First-principles data

At the hybrid DFT (HSE06) level, ordered Ti0.5Zr0.5O2 (space group P21, no. 4) shows a computed bandgap of 4.12 eV. As measured, Ti0.5Zr0.5O2 (alloy, Pbcn) has a band gap of 3.65 eV (diffuse reflectance at room temperature).

According to HSE06@PBE, a (110) slab of thortveitite-type In2Si2O7 (15.7 Å film) has a computed bandgap of 3.96 eV.